Simulation summary

compound  symmetry  case  functional  calculated energy band gap [eV]  observed
orthorhombic NbCd2  Fddd, orthorhombic  -  LDA  0.00  -
Li2O  Fm-3m  at 3 GPa  r²SCAN  5.78  Li2O (Fm-3m) at ambient pressure: band gap = 8.0 eV
cubic BAs  F-43m  -  WC  1.10  band gap = 1.82 eV (zincblende)
GeBiSbSe4  Cm  -  r²SCAN  0.35  -
orthorhombic Al5WTi2  Pmm2, orthorhombic  (001) biaxial strain, ε = -1%  GGA-PBE  0.00  -
EuSnN2  P3m1  -  HSEsol  0.00  -
trigonal TaSiC2  P3m1, trigonal  ordering with P3m1 symmetry, 25% of pairs unlike  GGA-PBEsol  0.00  -
rhombohedral Al4InAsSb4  R3m, rhombohedral  -  rVV10  0.00  -
trigonal W2SSe3  P3m1, trigonal  -  PBE+rVV10L  0.78  -
tetragonal InS  I4/mcm, tetragonal  -  revPBE  0.26  InS (Pnnm): band gap = 1.9 eV (single crystal, 300 K, optical measurements)
hexagonal AlGaIn2O6  P-6m2, hexagonal  -  WC  2.02  -
rhombohedral TiHfO4  R-3m, rhombohedral  -  WC  1.51  TiHfO4 (orthorhombic, Pbcn): optical gap = 3.42 eV (nanostructure, nanocrystalline sputtered film, allowed indirect transition, optical transmission)